Computed values

crystal, symmetry, case, functional, remark, bulk modulus [GPa], lab value
AlAgSSe, R3m, -, revPBE+D3(BJ), -, 59, -
GaLi₂PTe, P4/mmm, -, PET-OMat-S (machine-learned potential), -, 40, -
Ni₃Pt₃Fe₂, P4̄m2, -, EAM (force field), -, 195, -
2H-zinc sulphide, -, -, AM05, -, 76, bulk modulus = 80 GPa (energy-dispersive x-ray diffraction in a diamond anvil cell)
Al₁₂MoWTi₂, I4/mmm, -, EAM (force field), doubtful: it relaxed to a cell whose proportions differ from the given one's by over 8%, 65, -
osmium diselenide (OsSe₂), Pnnm, -, PBE, -, 130, -
MgZr11Si8, P4/m, -, PET-OMat-S (machine-learned potential), -, 122, -
ZrSiC₂, P6₃mc, -, PET-OMat-S (machine-learned potential), -, 162, -
SrSi2, P-3m1, -, PBE, -, 55, "SrSi2 (SrSi2 type, P4332): bulk modulus = 50.3 GPa"
Mg6ZnO7, C2/m, -, SevenNet-l3i5 (machine-learned potential), -, 143, -
B2 AuY, -, -, PBE, -, 87, -
In₂GeSiO₇, Cm, -, MACE-MPA-0 (machine-learned potential), -, 129, -
alpha-tin, -, -, PET-OMAD-S (machine-learned potential), -, 42, bulk modulus = 42.6 GPa (α (diamond cubic))
AlGaInAs₃, P3m1, -, SevenNet-l3i5 (machine-learned potential), -, 57, -
Mo₅TaN₆, C2/m, -, MACE-MPA-0 (machine-learned potential), -, 402, -
CsCl-type LaMg, -, -, PBEsol, -, 37, -
NbSiC2, P3m1, -, PET-MAD-S 1.6 (machine-learned potential), -, 198, -
In₂AlY₃N₆, P31m, -, PET-OMat-S (machine-learned potential), -, 118, -
L12 Ir₃Nb, -, at 7.5 GPa, r2SCAN, -, 375, -
HfPN3, Amm2, -, AM05, -, 179, -
B₂NP, P6̄m2, -, GFN1-xTB (tight binding), doubtful: it relaxed to a cell whose proportions differ from the given one's by over 8%, 107, -
Sb₂FeAlO₆, C2/m, -, SevenNet-0 (machine-learned potential), -, 130, -
Zn₂Cd₄S₃Se₃, P3m1, -, PBEsol, -, 59, -
Pt₂PdFe, Pmmm, -, MACE-MPA-0 (machine-learned potential), -, 219, -
CsCl-type FeV, -, -, CHGNet 0.3.0 (machine-learned potential), -, 220, bulk modulus = 176 GPa (ultrasonic pulse-echo)
tin monoselenide (SnSe), Fm3̄m, on the lattice of GeSe, PBE, -, 106, unstrained SnSe (Pnma): bulk modulus = 31 GPa (isothermal)
ordered AlSe₀.₇₅S₀.₂₅, P3m1, -, PET-OMAD-S+D3(BJ) (machine-learned potential), -, 38, -
ordered Mg₀.₂Zn₀.₈O, R3̄m, -, rigid-ion Morse (force field), -, 186, -
TiRuSi₄, R3̄m, -, PET-OMat-S (machine-learned potential), -, 131, -
rock-salt gallium(III) phosphide, Fm3̄m, -, GFN1-xTB (tight binding), -, 81, "GaP (cubic, F-43m): bulk modulus = 89 GPa"
Zn2GaIn3O8, R-3m, -, MACE-MPA-0 (machine-learned potential), -, 139, -
ScN, Fm-3m, on the lattice of InN, PBE, -, 115, "ScN (Fm-3m): bulk modulus = 221 GPa (powder, synchrotron XRD in a diamond anvil cell to 53.9 GPa)"